{"compound": "V₅Ge", "space_group": "Cmmm", "method": "r²SCAN", "plasma frequency [eV]": 3.01, "rms Fermi velocity [×10⁵ m/s]": 2.42, "resistivity times mean free path [×10⁻¹⁶ Ω m²]": 14.7, "lowest plasma frequency [eV]": 2.51, "highest plasma frequency [eV]": 3.74, "resistivity times mean free path along best axis [×10⁻¹⁶ Ω m²]": 9.36}
{"compound": "YPtCuSi₂", "space_group": "I4̄m2", "method": "r²SCAN", "resistivity times mean free path along worst axis [×10⁻¹⁶ Ω m²]": 16.2}
{"compound": "CuAu₄Ga₂", "space_group": "R3̄m", "method": "r²SCAN", "states at the Fermi level per eV per atom of its element (Cu 3d)": 0.12, "states at the Fermi level per eV per atom of its element (Au 5d)": 0.10, "states at the Fermi level per eV per atom of its element (Ga 4s)": 0.12, "states at the Fermi level per eV per atom of its element (Ga 4p)": 0.40}
{"compound": "Ti₄PdAu", "space_group": "P4/mmm", "method": "r²SCAN", "plasma frequency [eV]": 3.75, "rms Fermi velocity [×10⁵ m/s]": 3.80, "resistivity times mean free path [×10⁻¹⁶ Ω m²]": 14.2, "lowest plasma frequency [eV]": 2.90, "highest plasma frequency [eV]": 4.11, "resistivity times mean free path along best axis [×10⁻¹⁶ Ω m²]": 12.3}
{"compound": "RbMn₃AlO₈", "space_group": "Cm", "method": "r²SCAN+U", "largest spin moment within a sphere [μB]": 2.61}
{"compound": "Sr₂Au₅Ga₄", "space_group": "Fmmm", "method": "r²SCAN", "mean Bader basin volume (Sr) [Å³]": 20.2, "mean Bader basin volume (Au) [Å³]": 26.2, "mean Bader basin volume (Ga) [Å³]": 17.1}
{"compound": "BaMg₂MnH₈", "space_group": "P4₂/mmc", "method": "r²SCAN", "energy above hull [meV/atom]": 8, "cohesive energy [eV/atom]": 2.65, "density [g/cm³]": 3.23}
{"compound": "Li₄BaAg₂", "space_group": "P4₂/mnm", "method": "r²SCAN", "mean Bader charge (Li) [e]": 0.85, "mean Bader charge (Ba) [e]": 1.13, "mean Bader charge (Ag) [e]": -2.26}
{"compound": "Ta₆Nb₅Ir", "space_group": "Immm", "method": "r²SCAN", "elastic constant (C44) [GPa]": 58.2, "elastic constant (C55) [GPa]": 68.5, "elastic constant (C66) [GPa]": 55.7}
{"compound": "Pd₃PtAu₂", "space_group": "P4/mmm", "method": "r²SCAN", "nearest neighbours (Pd–Pt) [Å]": 2.76, "nearest neighbours (Au–Au) [Å]": 2.82, "nearest neighbours (Pd–Pd) [Å]": 2.82}
{"compound": "cadmium indium selenide (CdIn₂Se₄)", "space_group": "I4̄2m", "method": "HSE06", "computed least direct gap [eV]": 1.73, "computed band gap with spin-orbit coupling [eV]": 1.59, "computed least direct gap with spin-orbit coupling [eV]": 1.59, "observed": "CdIn2Se4 (P-42m): band gap 1.55 eV (photocurrent spectral response in a photoelectrochemical cell); CdIn2Se4 (β): smallest direct gap 1.49 eV (300 K, absorption)"}
{"compound": "Sc₃InCN", "space_group": "P3̄m1", "method": "r²SCAN", "wavelength (dip in reflectance) [nm]": 460, "reflectance (dip in reflectance) [%]": 33}
{"compound": "Sc2ZrTiP4", "space_group": "P2/m", "method": "r²SCAN", "interband ε2 (3 eV)": 12, "interband ε2 (5 eV)": 9.7}
{"compound": "Sr₂PtCuGa₄", "space_group": "Amm2", "method": "r²SCAN", "field gradient Vzz (Cu) [×10²¹ V/m²]": -1.76, "field gradient's asymmetry (Cu)": 0.43, "quadrupole coupling size (Cu) [MHz]": 9.36, "highest NQR line (Cu) [MHz]": 4.82}
{"compound": "TlPbFeBr₅", "space_group": "C2/c", "method": "r²SCAN+U+rVV10", "magnetic moment [μB/atom]": 0.00}
{"compound": "ZrCo₂RuB", "space_group": "P4/mmm", "method": "r²SCAN", "interband ε2 (0.5 eV)": 26, "interband ε2 (0.75 eV)": 22, "interband ε2 (1 eV)": 23, "interband ε2 (1.25 eV)": 20, "interband ε2 (1.5 eV)": 21, "interband ε2 (2 eV)": 24}